crystal & symmetry & system & functional & remark & result & measured \\
\hline
Sn2PbSiO8 & #119 & - & GGA-PBEsol & - & cell volume per atom 12.2 Å3/atom & - \\
SiSn & R3m & - & MACE-MPA-0 (machine-learned potential) & - & formation energy 0.16 eV atom⁻¹ & - \\
2H-tungsten diselenide & #194 & biaxially strained by +1.2% in the (0001) plane & GFN1-xTB (tight binding) & - & calculated min. direct gap 1.797 eV & unstrained WSe2 (2H, P63/mmc): smallest direct gap = 1.71 eV (77 K, A exciton transition energy, exciton binding not added) \\
wurtzite aluminum nitride & #186 & - & LDA & - & bulk elastic modulus 203 GPa & bulk modulus = 207.9 GPa (wurtzite) \\
ZrGeSi2O8 & #10 & biaxially strained by +1% in the (100) plane & GGA-PBE & - & cell volume per atom 9.8 Å3/atom & - \\
GaNO4 & #154 & - & SevenNet-l3i5 (machine-learned potential) & - & softest optical mode frequency at q = 0 (negative if unstable) 64.36 cm^-1 & - \\
ZnNiTi2O6 & #146 & - & rigid-ion Morse (force field) & - & bulk elastic modulus 170 GPa & - \\
HfWC2 & #123 & lattice fixed to that of HfTaC2 & PET-MAD-S 1.6 (machine-learned potential) & without LO-TO splitting & highest-frequency Γ mode without LO–TO splitting 617 cm^-1 & - \\
WReS4 & P-6m2 & - & GGA-PBE & - & net magnetization 0.10 μ_B/atom & - \\
Zn3SeTe2 & #156 & - & LDA & - & hole effective mass (harmonic mean over directions) 0.182 m₀; arithmetic mean of the Voigt and Reuss shear moduli 27.89 GPa; E_Hill 72.49 GPa; stiffness matrix element C11 103.6 GPa; stiffness matrix element C12 41.20 GPa & - \\
ordered Hf0.25Zr0.75O2 & #3 & - & GGA-PBE & - & bulk elastic modulus 166 GPa & - \\
AuCu6 & #166 & - & EAM (force field) & - & cell volume per atom 12.8 Å3/atom & - \\
MnPtSe2 & #164 & - & GGA-PBEsol & - & electronic DOS in a window of about ±0.4 eV centered on the Fermi energy 0.627 states/eV per atom; largest atomic spin magnetic moment 4.148 Bohr magnetons & - \\
MgAg2In & #225 & ε_[111] = -4.5%, uniaxial & GGA-PBE & - & σ_uniaxial (tensile > 0) -6.978 GPa & - \\
NaYbS2 & R-3m & on the lattice of NaYbSe2 & GGA-PBEsol & - & effective mass of electrons 0.61 m₀ & - \\
rock-salt TiC & Fm-3m & - & revPBE & - & cell volume per atom 10.3 Å3/atom & volume = 10.13 Å³/atom (diffraction) \\
PtPd3Ni2Si3 & #38 & uniaxially strained by +2% along [001], zero transverse strain & GGA-PBEsol & - & electronic DOS in a window of about ±0.2 eV centered on the Fermi energy 0.216 states/eV per atom; energy relative to the unstrained structure 4.486 meV atom⁻¹; σ_uniaxial (tensile > 0) 5.451 GPa & - \\
VNb2TaO8 & #10 & - & GGA-PBE & - & net magnetization 0.23 μ_B/atom & - \\
CsHSO4 (cesium hydrogen sulfate) & #14 & uniaxially strained by -2.4% along [100], zero transverse strain & GGA-PBEsol & - & avg. NN distance rNN 1.565 Å; shortest bond length from H to its first coordination sphere 1.077 Å; longest center-to-vertex distance in the H coordination polyhedron 1.077 Å & - \\
Ba2CoVO6 & #25 & - & HSE06 & - & largest atomic spin magnetic moment 2.576 Bohr magnetons & - \\
ordered Sn0.25Ge0.75Te & #12 & ε_[001] = +0.8%, uniaxial & GGA-PBEsol & doubtful: the gap is so narrow that the bands may be crossed or inverted & calculated energy gap 0.04 eV & - \\
ordered VS0.5Se1.5 & #156 & biaxially strained by -2% in the (0001) plane & LDA & doubtful & energy relative to the unstrained structure 10.45 meV atom⁻¹; direction-averaged in-plane stress σip (positive for tension) -4.112 GPa & - \\
Ti4CoAlN2 & #187 & pressurized to 4.5 GPa & r²SCAN & - & lattice parameter a 2.929 Å; c-axis length 12.96 Å; volumetric mass density 5.268 g/cc; avg. NN distance rNN 2.215 Å; shortest bond length from N to its first coordination sphere 2.063 Å; longest center-to-vertex distance in the N coordination polyhedron 2.083 Å & - \\
GeHfO4 & #216 & - & SevenNet-l3i5 (machine-learned potential) & without LO-TO splitting & highest-frequency Γ mode without LO–TO splitting 985 cm^-1 & - \\